Q: What does PBEsol give for Ga5In3As8 in P3m1?
A: The minimum optical phonon frequency ω$_{min}$ at the Γ point (imaginary modes negative) is 24.80 cm^-1.

Experiment gives unstrained SrO2 (I4/mmm) a volume of 13.76 Å³/atom (diffraction).
Task: estimate the LDA result for orthorhombic SrO$_2$ (strontium dioxide) in Immm (+2% [100] uniaxial strain).
Answer: volume per atom 14.5 Å3/atom